Calculated properties

Crystal  Symmetry  System  Functional  V/N [Å3/atom]  observed
sodium antimony hexafluoride  Fm-3m, #225  uniaxially strained by +0.8% along [110]  PET-OMAD-S+D3(BJ) (machine-learned potential)  18.3  unstrained NaSbF6 (Fm-3m): volume = 17.13 Å³/atom (diffraction)